DFT results

When TlInSSe (space group #160) is calculated with GGA-PBE, the bulk modulus is 43 GPa. When ZnGaAlS₄ (space group #82) is calculated with HSE06@PBE, the computed band gap is 4.05 eV. We ran HSEsol on Sn₅Si₁₁ (space group #6) (on the lattice of Ge5Si11) and found that its computed band gap is 0.00 eV. We ran LAK on PbSi₃C₂Ge₂ (space group #8) and found that its density of states within about 0.2 eV of the Fermi level is 0.218 states/eV per atom. When Bi₄O₄Cl₃Br (space group #38) (+3% biaxial strain in the (001) plane) is calculated with vdW-DF2 (remark: doubtful), the hole mass (harmonic mean over directions) is 1.846 m_e. When CdI2-type MgI2 (space group P-3m1) (+1% biaxial strain in the (0001) plane) is calculated with PBE+D3(BJ), the lattice constant a is 4.162 Å, the lattice constant c is 6.787 Å, the density is 4.535 g/cm³, the mean distance to the nearest neighbour is 2.922 Å, the shortest distance from I to its first shell of neighbours is 2.922 Å and the longest distance from I to its first shell of neighbours is 2.922 Å. Experiment gives unstrained MgI2 (CdI2 type, P-3m1) a = 4.15 Å. Experiment gives unstrained MgI2 (P-3m1) a density of 4.43 g/cm³ (298 K). We ran GGA-PBE on FePt (space group #221) (remark: not the ground state) and found that its energy of formation is -0.06 eV/atom. Measurements on FePt (P4/mmm) find a formation enthalpy of -46 kJ/mol (high-temperature direct synthesis calorimetry). When Al (at 6 GPa) is calculated with r²SCAN, the volume is 15.0 Å³/atom. In experiments on Al (Fm-3m) at ambient pressure, the volume is 16.41 Å³/atom (diffraction). We ran DFT-LDA on tetragonal BaTiO₃ and found that its computed smallest direct gap is 2.188 eV. In the lab, it shows a smallest direct gap of 3.05 eV (298 K, optical absorption). When Sn4SSe7 (space group Pm) is calculated with TPSS (remark: doubtful), the mean electron mass is 0.32 m_e. We ran WC on a two-dimensional structure of MoSe₂ and found that its hole mass (harmonic mean over directions) is 0.637 m_e. We ran GGA-PBEsol on MnFe₂ (space group #12) and found that its energy of formation is -0.01 eV/atom. When TaNbP₂ (space group #164) is calculated with SevenNet-0 (machine-learned potential), the shear modulus (Hill average) is 45.69 GPa, the Young's modulus (Hill average) is 125.6 GPa, the elastic constant C11 is 206.7 GPa, the elastic constant C12 is 116.3 GPa, the elastic constant C13 is 166.9 GPa and the elastic constant C33 is 246.8 GPa. We ran GGA-PBE on CoPtNi₆Si₄ (space group #6) (-0.8% uniaxial strain along [010]) and found that its density of states within about 0.4 eV of the Fermi level is 0.429 states/eV per atom, its energy relative to the unstrained cell is 0.380 meV/atom and its uniaxial stress, positive in tension is -1.389 GPa. When MgZn₂O₃ (space group #8) is calculated with HSE06@PBE, the computed smallest direct gap is 3.389 eV. As measured, MgZn2O3 (alloy, P63mc) has a band gap of 3.99 eV (film, optical transmission). We ran GGA-PBE on MnFeAuAl (space group F-43m) (remark: doubtful) and found that its density of states within about 0.2 eV of the Fermi level is 0.404 states/eV per atom and its spin polarisation near the Fermi level is 53.92 %. When zincblende CdS (space group #216) (+1% biaxial strain in the (001) plane) is calculated with PBE+D4 (remark: doubtful), the mean electronic relative permittivity is 6.268 and the long-wavelength refractive index (mean over directions) is 2.504. When unstrained CdS (hawleyite, F-43m) is measured, the refractive index is 2.5 (at 589 nm). When unstrained CdS (zincblende, F-43m) is measured, the electronic permittivity is 5.27. We ran PET-OMAD-S (machine-learned potential) on Hf₂Ti₃VN₆ (space group #8) (+1% uniaxial strain along [001]) and found that its volume is 10.0 Å³/atom. We ran GGA-PBEsol on HfZrO₄ (space group #4) (-2.4% biaxial strain in the (001) plane) and found that its lattice constant a is 4.980 Å, its lattice constant b is 5.062 Å, its lattice constant c is 5.391 Å, its density is 8.252 g/cm³, its mean distance to the nearest neighbour is 2.040 Å and its shortest distance from O to its first shell of neighbours is 1.996 Å. When HfTiVN₃ (space group #107) (+1.2% biaxial strain in the (001) plane) is calculated with r²SCAN, the lattice constant a is 3.084 Å, the lattice constant c is 12.99 Å, the density is 8.580 g/cm³, the mean distance to the nearest neighbour is 2.066 Å, the shortest distance from V to its first shell of neighbours is 2.043 Å and the longest distance from V to its first shell of neighbours is 2.286 Å. When LaYV₂O₆ (space group #31) (+3% shear strain between [001] and [100]) is calculated with SevenNet-0 (machine-learned potential), the energy relative to the unstrained cell is 1.597 meV/atom and the shear stress is 1.399 GPa. We ran GGA-PBEsol on brookite TiO₂ (space group #61) (+0.5% biaxial strain in the (001) plane) and found that its longest distance from O to its first shell of neighbours is 2.057 Å. When Pt₂Al₃ (space group #164) (-1.6% biaxial strain in the (0001) plane) is calculated with GGA-PBEsol, the lattice constant a is 4.140 Å, the lattice constant c is 5.247 Å, the density is 10.05 g/cm³, the mean distance to the nearest neighbour is 2.516 Å, the shortest distance from Pt to its first shell of neighbours is 2.508 Å and the longest distance from Pt to its first shell of neighbours is 2.962 Å. In the lab, unstrained Pt2Al3 (Ni2Al3 type, P-3m1) shows a = 4.207, c = 5.173 Å (powder XRD with LaB6 standard). In the lab, unstrained Pt2Al3 (phase not stated) shows a density of 9.862 g/cm³ (phase stable below 1794 K, X-ray). When SnSiO₄ (space group #65) (+6.75% shear strain between [001] and [010]) is calculated with GGA-PBEsol, the lowest optical phonon at the zone centre (negative if imaginary) is 133.0 cm⁻¹, the mean electronic relative permittivity is 4.093 and the long-wavelength refractive index (mean over directions) is 2.023.